| Crystal | Symmetry | Case | Theory | Result | observed |
|---|---|---|---|---|---|
| thorium titanate | C2/c | -1% axial strain in the [010] direction | DFT-r2SCAN | total (electronic + ionic) dielectric constant 33.3 | - |
| MgZnO₂ | Pmc2₁ | -0.8% axial strain in the [100] direction | DFT (LDA) | volume 11.6 Å³/atom | - |
| trimolybdenum silicide | Fm3̄m | - | DFT-PBEsol | volume 14.5 Å³/atom | Mo3Si (Pm-3n): volume 14.58 Å³/atom (diffraction) |
| AuAg₂Sb | P6̄m2 | - | DFT-PBE | ΔE_f 0.13 eV atom⁻¹ | - |